First-principles data

When a (1 0 1)-oriented surface of platinum(II) sulfide (P42/mmc) (d_slab = 6.0 Å) is calculated with PBEsol, the work function Φ is 5.52 eV. When a (1 1 0)-oriented surface of Cu2Ni (Fm-3m) (d_slab = 11.3 Å) is calculated with r2SCAN, the work function Φ is 4.76 eV. When a slab cut parallel to the (100) plane of sodium zinc antimonide (approximately 11 Å thick, with K on the outermost Na sites) is calculated with WC, the work function Φ is 2.83 eV. We ran PBE on a (11-20)-oriented surface of aluminum diboride (P6/mmm) (d_slab = 10.5 Å) and found that its work function Φ is 4.64 eV. We ran PBEsol on a (11-20)-oriented surface of Al6NiPt3 (P3m1) (d_slab = 4.2 Å) and found that its work function Φ is 4.79 eV. When a phosphorus dopant on a tellurium site (site 2 of 4) in a sheet of ordered W0.5Mo0.5Te2 (4.17% P-doped) is calculated with optB88-vdW (remark: doubtful), the work function Φ is 4.57 eV. When a (110) film of NaYAgIn (about 8 Å thick, with Cd for the outermost In) is calculated with r2SCAN, the work function Φ is 3.23 eV. When a slab cut parallel to the (010) plane of PtTiSi2 (ca. 11 Å thick, in the ordered crystal's own setting, outermost Si sites occupied by Ge) is calculated with PBEsol, the work function Φ is 4.01 eV. When a (1 0 0)-oriented surface of ZrHfN (Pmn21) (d_slab = 4.9 Å) is calculated with LDA, the work function Φ is 3.12 eV. When a 2D sheet of FePTe3 is calculated with PBE (remark: doubtful), the work function Φ is 4.66 eV. We ran LDA+U on a (1 1 0)-oriented surface of ordered Zn0.5Cd0.5O (P4/mmm) (d_slab = 4.5 Å) and found that its work function Φ is 5.00 eV. When a (0001)-oriented surface of dhcp cobalt (d_slab = 4.0 Å) is calculated with PBEsol, the work function Φ is 5.15 eV. Measurements on Co (hcp, P63/mmc) find a work function of 5.1 eV ((0001) face, 300 K, photoemission). When the neutral phosphorus vacancy in a sheet of nickel phosphorus trisulfide (30-atom host supercell) is calculated with PBEsol (remark: doubtful), the work function Φ is 5.02 eV. We ran PBEsol on the (11-20) surface of TaNbC2 (P-6m2) (3.7 Å film) (remark: doubtful) and found that its work function Φ is 4.07 eV. When a (1 0 0)-oriented surface of Pd2SrGe2 (I4/mmm) (d_slab = 8.7 Å) is calculated with PBEsol, the work function Φ is 3.87 eV. We ran PBE+D2 on a (0 0 1)-oriented surface of FeB-type titanium monosilicide (Pnma) (d_slab = 10.0 Å) and found that its work function Φ is 4.08 eV. We ran PBE on a (1 1 0)-oriented surface of beta-nickel monoaluminide (d_slab = 12.1 Å) and found that its work function Φ is 4.57 eV. Experimentally, it has a work function of 4.81 eV (CsCl structure (B2), (110) face, photoemission low-energy cutoff). When a (1 1 0)-oriented surface of CoFeB (Fmmm) (d_slab = 3.6 Å) is calculated with PBE, the work function Φ is 4.16 eV. When a (1 0 0)-oriented surface of CrCoSi2 (P21) (d_slab = 13.7 Å) is calculated with PBE, the work function Φ is 4.72 eV. When a sheet of Hf3SnSe2S6 (C2/m) (2 layers) is calculated with PBE, the work function Φ is 6.32 eV. We ran PBE on a (1 0 0)-oriented surface of NbTiO4 (I-4m2) (d_slab = 3.9 Å) and found that its work function Φ is 3.99 eV. When a slab cut parallel to the (001) plane of yttrium antimonide (approximately 12 Å thick, with Lu on the outermost Y sites) is calculated with PBEsol, the work function Φ is 4.30 eV. We ran LDA on a slab cut parallel to the (110) plane of germanium diselenide (approximately 7 Å thick, with O on the outermost Se sites) and found that its work function Φ is 4.95 eV. When the (100) surface of Th2S3-type Ti2O3 (Pnma) (7.8 Å film) is calculated with PBEsol, the work function Φ is 4.51 eV. Experiment gives Ti2O3 (R-3c) a work function of 3.9 eV (single crystal, (10-12) face, UHV cleaved). We ran r2SCAN on a (1 1 0)-oriented surface of alpha-tungsten monoboride (d_slab = 6.7 Å) and found that its work function Φ is 4.66 eV. We ran PBEsol on a slab cut parallel to the (111) plane of cadmium (~13 Å thick) and found that its work function Φ is 4.16 eV. We ran PBE on a (1 1 0)-oriented surface of Mo5As4 (I4/m) (d_slab = 20.5 Å) and found that its work function Φ is 4.16 eV. When a 2D sheet of SnTiSSe3 (Cm) (number of layers: 2) is calculated with LDA, the work function Φ is 5.97 eV. When a (0001)-oriented surface of trigonal tellurium (d_slab = 4.0 Å) is calculated with PBEsol+D3, the work function Φ is 3.94 eV. When Te (hexagonal, P3121) is measured, the work function is 4.95 eV. When a (0 0 1)-oriented surface of MoW2Si6 (C222) (d_slab = 13.3 Å) is calculated with PBE, the work function Φ is 4.27 eV. When a magnesium dopant on a bismuth site (site 2 of 3) in a sheet of Bi3SbTe6 (substituted fraction x = 1/6) is calculated with PBEsol (remark: doubtful), the work function Φ is 5.15 eV. When a (0001)-oriented surface of hexagonal tantalum disilicide (d_slab = 10.9 Å) is calculated with PBEsol, the work function Φ is 4.25 eV. Measurements on TaSi2 (P6222) find a work function of 4.71 eV (298 K).